DFT results

| formula | space group | system | functional | remark | result | experiment |
|---|---|---|---|---|---|---|
| wurtzite GaN | P6_3mc | +1% equibiaxial strain in (0001) | GFN1-xTB (tight binding) | - | softest optical mode frequency at q = 0 (negative if unstable) 96.50 cm⁻¹ | - |
| W2MoVS8 | Pmm2 | -0.75% equibiaxial strain in (010) | PBE+D3(BJ) | - | DOS near EF (about ±0.4 eV) 0.239 states/eV per atom; elastic strain energy 1.770 meV/atom; average in-plane stress (tensile positive) -2.150 GPa | - |
| Pb2TiSnO6 | I4/m | +0.5% equibiaxial strain in (110) | DFT (LDA) | doubtful | harmonic mean of the directional hole effective masses 0.577 m0 | - |
| Cu | Fm-3m | +1% uniaxial strain along [111] | PBE+rVV10L | - | density of states at the Fermi level 0.305 states/eV per atom; mean carrier speed at the Fermi energy 10.90 10⁵ m/s; elastic strain energy 0.683 meV/atom; uniaxial stress (+ tensile, − compressive) 1.807 GPa | - |
| TiSi3O8 | P-6m2 | P-6m2 configuration, 30% heteroatomic pairs | DFT (r2SCAN) | doubtful: it includes the strain energy of another functional's geometry | energy relative to the P3m1 ordering with 50% unlike pairs 0.250 meV/atom | - |
| CaCdMo2O8 | I-4 | - | DFT (PBEsol) | - | CBM effective mass 1.12 m0 | - |
| WMoTe4 | P-3m1 | - | rVV10 | - | ρ 8.222 g/cm3; mean nearest-neighbour distance 2.767 Å; lattice parameter a 3.598 Å; c-axis length 28.48 Å; Te-site bond length averaged over the 3 nearest neighbours 2.767 Å | - |
| graphite (C) | P6_3/mmc | -0.5% equibiaxial strain in (0001) | optB88-vdW | - | volume 8.6 Å³/atom | unstrained C (P63/mmc): volume = 8.82 Å³/atom (diffraction) |
| GeSb2Te4 | - | sheet | DFT (PBE) | - | mean in-plane stiffness (2D Young's modulus) 79.69 N/m | - |
| Sc2AlGa2N5 | R3m | - | DFT (r2SCAN) | - | formation energy -1.21 eV/atom | - |
| HfGe3Si2N8 | Pm | - | DFT (PBEsol) | - | Hf-site bond length averaged over the 4 nearest neighbours 1.991 Å | - |
| 27R-SiC | R3m | +2.4% equibiaxial strain in (0001) | MACE-MPA-0 (machine-learned potential) | - | volume 11.0 Å³/atom | unstrained SiC (27-layer polytype, R3m): volume = 10.34 Å³/atom (diffraction) |